{"formula": "Cd₂O₄Zr", "sg": "I4₁/amd", "xc": "DFT (PBE)", "lattice constant a [Å]": 6.609, "lattice constant c [Å]": 9.345}
{"formula": "Mg₂S₅Zn₃", "sg": "Cm", "case": "neutral vacant S site (site 5 of 5), 30-atom cell, from the pure elements", "xc": "DFT (PBE)", "formation energy [eV]": 3.77}
{"formula": "CsCl-type CoSi", "sg": "Pm3̄m", "xc": "DFT (PBEsol)", "largest spin moment on one atom [μB]": 0.542}
{"formula": "AlGaO₃", "sg": "R3c", "experiment": "AlGaO3 (alloy, R-3c): band gap 6.45 eV (film, XPS energy-loss onset)", "xc": "DFT (PBE)", "calculated band gap [eV]": 3.64}
{"formula": "Cd₂SeTe (112̄0)", "sg": "P3m1", "case": "4.5 Å film", "xc": "PET-OMat-S (machine-learned potential)", "surface energy [J/m²]": 0.15}
{"formula": "thallium chloride", "sg": "Cmcm", "case": "Te dopant on a Cl site, 1 in 12", "xc": "DFT (PBEsol)", "net spin moment of the cell [μB]": 0.965, "largest spin moment on one atom [μB]": 0.319}
{"formula": "AsGaInSb (010)", "sg": "Pmm2", "case": "11.0 Å film", "xc": "HSEsol", "calculated smallest direct gap [eV]": 0.728}
{"formula": "Al₆CoRhRu₄", "sg": "P4mm", "xc": "DFT (PBEsol)", "density of states within about 0.4 eV of the Fermi level [states/eV per atom]": 0.552}
{"formula": "GeMoSi (010)", "sg": "Fdd2", "case": "4.4 Å film", "xc": "r2SCAN meta-GGA", "surface energy [J/m²]": 1.76}
{"formula": "zinc-blende aluminum arsenide (110)", "sg": "F4̄3m", "case": "18.1 Å film", "experiment": "AlAs (F-43m): electron affinity 3.5 eV (300 K)", "xc": "r2SCAN meta-GGA", "electron affinity [eV]": 4.38}
{"formula": "Ti4NbN5", "sg": "C2/m", "case": "neutral B interstitial, 30-atom cell", "xc": "r2SCAN meta-GGA", "density of states within about 0.4 eV of the Fermi level [states/eV per atom]": 0.373}
{"formula": "MoRu3", "sg": "P63/mmc", "case": "(0001) surface, 8.6 Å film", "xc": "DFT-LDA", "work function [eV]": 5.04}
{"formula": "niccolite (nickel arsenide)", "xc": "vdW-DF-C09", "density of states within about 0.4 eV of the Fermi level [states/eV per atom]": 0.597}
{"formula": "zinc-blende GeSi", "case": "neutral vacant Si site, 54-atom cell", "xc": "DFT (PBE)", "remark": "doubtful", "net spin moment of the cell [μB]": 0.245, "largest spin moment on one atom [μB]": 0.010}
{"formula": "rock-salt lead selenide (110)", "case": "11.0 Å film", "xc": "CHGNet 0.3.0 (machine-learned potential)", "surface energy [J/m²]": 0.17}
{"formula": "CaMgCr4O8", "sg": "F-43m", "xc": "rigid-ion Morse (force field)", "remark": "not the ground state", "shear modulus (Hill average) [GPa]": 45.17, "Young's modulus (Hill average) [GPa]": 124.6, "highest zone-centre vibration of the computed cell [cm⁻¹]": 931.7, "energy of mixing from MgCr2O4 and CaCr2O4 in the Fd-3m structure [meV/atom]": 28.78, "Poisson's ratio (Hill average)": 0.380, "longitudinal speed of sound in a polycrystal [km/s]": 7.484}